Computed values

r2SCAN, from the optical spectrum run on HfN in #194, wavelength: 1000, thickness: 10 finished: free-carrier plasma frequency ωp = 2.55 eV [lab value: HfN (Fm-3m): plasma energy = 8.01 eV (film, 295 K, Drude-Lorentz fit to published optical spectra)]
HSE06 run on ZnB2O4 in #82 finished: total magnetic moment per atom = 0.00 μB/atom
Boltzmann equation in the hybrid HSE06 run on Nb2O5 in #5 (remark: relaxed again into space group C2/m, with a volume 57% larger than its try's) finished: wave-like tunneling fraction of κL at room temperature from the Boltzmann transport equation with HSE06 = 15.74 %, anisotropy factor κ_lat(max)/κ_lat(min) at room temperature from the BTE with the HSE06 hybrid functional = 2.35, κL along the lowest-κ direction at room temperature (HSE06, BTE) = 1.80 W m-1 K-1, mean frequency-normalised phonon linewidth at room temperature from HSE06 Boltzmann transport = 7.07 %, κl,avg (HSE06, T = 300 K) = 3.4 W m-1 K-1 [lab value: Nb2O5 (amorphous): thermal conductivity = 1.1 W/(m K) (film, 298 K, after heating to 500 C, picosecond thermoreflectance)]
r2SCAN+rVV10 run on HgCd3Se4 in #215 finished: ΔHf = -0.60 eV/atom
r2SCAN+rVV10 run on MgCd2As2 in I41/acd finished: V/N = 24.7 Å³/atom
r2SCAN run on AgCuRh2O4 in #166 finished: V/N = 12.2 Å³/atom
HSE06 run on In4S3 in #58 finished: calculated energy band gap = 1.26 eV
r2SCAN+rVV10 run on Mg2ZnAs2 in #142 finished: V/N = 22.2 Å³/atom
r2SCAN run on Sr2Pb3Si3O11(10-10) in #174 finished: surface energy γ = 0.76 J/m^2
r2SCAN run on Na3AuB3H3 in #204 finished: shear modulus = 6 GPa, elastic modulus (E) = 16 GPa
r2SCAN run on AgGaSi2P4 in #82 finished: mass per unit volume = 3.80 g cm⁻³, energy relative to the most stable decomposition products = -6 meV/atom, cohesive energy (E_coh) = 3.83 eV/atom
r2SCAN+rVV10 run on GaAl4P5 in #160 finished: total magnetic moment per atom = 0.00 μB/atom